BiScO3 [R3c] by PBEsol => calculated band gap 3.0 eV
(110) zinc monoselenide surface, t_film = 6.0 Å by PBE+D4 => conduction band minimum below the vacuum level 3.6 eV [experimental value: electron affinity 4.12 eV ((110) face, photoemission ionisation energy minus band gap)]
ordered Cd0.75Hg0.25Se0.25Te0.75 [Cm] by Stillinger-Weber (force field) => modulus of rigidity (Hill average) 20.16 GPa, Young's modulus (Voigt–Reuss–Hill average) 52.60 GPa, Γ-point frequency of the computational cell's topmost phonon branch 227.7 cm^-1, mixing enthalpy with respect to Cm Cd4SeTe3 and Cm Hg4SeTe3 0.164 meV atom⁻¹, Hill-averaged Poisson ratio 0.305, longitudinal acoustic velocity (polycrystalline average) 3.343 km/s
Al4Ba [I4/mmm], substitutional Si on the Al site (5-fold site), 1 in every 20 substituted by r2SCAN => a 4.569 Å, cell parameter along the c axis 11.18 Å, mean distance between the dopant and its 5 nearest neighbours 2.640 Å, volume change per atom -0.897 %
Si2CGe [Cm] by PBE => density of electronic states g(E) within roughly 0.4 eV on either side of the Fermi level 0.115 states/eV per atom
TaNbN2 [P3m1] by PBE => density of electronic states g(E) within roughly 0.4 eV on either side of the Fermi level 0.188 states/eV per atom
ordered ZrSnS2.5Se1.5 [Pm], ultrathin sheet, layer count 2 by PBE+D3(BJ) (remark: doubtful) => work function Φ 6.0 eV
(100) VWO4 surface [Cmmm], t_film = 6.6 Å by PBE => net magnetization 0.2 μB per atom
Al5In2AsSb4P2 [Cm] by PBEsol => volume per atom 27 Å³ per atom
ordered CdIBr0.5Cl0.5, ultrathin sheet by LDA => conduction band minimum below the vacuum level 4.1 eV
(11-20) rhombohedral elemental antimony surface [R-3m], t_film = 10.8 Å by PBE (remark: doubtful: it includes the strain energy of another functional's geometry) => surface energy 0.4 J/m²
K2PdCl4 [P4/mmm], Na substituting for K, 1 in 8 by r2SCAN => a 7.041 Å, cell parameter along the c axis 4.035 Å, mean distance between the dopant and its 8 nearest neighbours 3.098 Å, volume change per atom -2.218 %
ordered Mg0.5Zn0.5Ge2O5 [Amm2], neutral missing Ge atom (site 2 of 2), supercell of 48 atoms by r2SCAN => calculated widest band gap in the vicinity of the Fermi level 1.819 eV, calculated energy gap between occupied and unoccupied states 0.244 eV
(100) LiBGeO4 surface [I-4], t_film = 11.4 Å by RPBE => conduction band minimum below the vacuum level 3.5 eV
BAlN2, (11-20) film, about 9 Å thick (on the ordered crystal's own axes), with In for the outermost Al by optB88-vdW => ionization potential (IP) 4.4 eV
Fe2TeO6 [P42/mnm], (001) surface, 17.9 Å film by r2SCAN (remark: not the ground state) => density of electronic states g(E) within roughly 0.2 eV on either side of the Fermi level 0.305 states/eV per atom, spin polarization near the Fermi level 17.33 %, maximum atom-resolved spin moment 3.922 μB
Cu4OS [P-43m], (110) surface, 6.4 Å film by LDA (remark: doubtful: it includes the strain energy of another functional's geometry) => surface energy 0.7 J/m²
Pt3Zn3Ge2 [Pm], In substituting for Zn (next to 5 Pt and 1 Zn), 1 in 12 by PBE => density of electronic states g(E) within roughly 0.4 eV on either side of the Fermi level 0.305 states/eV per atom
ordered In0.5Ga0.5Se, neutral missing Ga atom in a sheet, supercell of 48 atoms by PBE+D3(BJ) => work function Φ 5.2 eV
CoFeB [Fmmm] by PET-OMat-S (machine-learned potential) => heat of formation -0.3 eV/atom
cesium hexachlorotellurate(IV) [Fm-3m] by PBEsol => calculated Eg (direct) 2.591 eV
(111) fluorite-type nickel disilicide surface, t_film = 15.6 Å by PBEsol => work function Φ 4.6 eV [experimental value: NiSi2 (Fm-3m): work function 5.03 eV]
rhombohedral LaAlO3 [R-3c] by GW (G₀W₀@PBE) => calculated band gap 5.9 eV [experimental value: band gap 5.6 eV (perovskite)]
(001) lithium iodide surface [Fm-3m], t_film = 14.8 Å by PBEsol => ionization potential (IP) 6.0 eV [experimental value: LiI (Fm-3m): ionisation energy 7.3 eV (photoemission threshold)]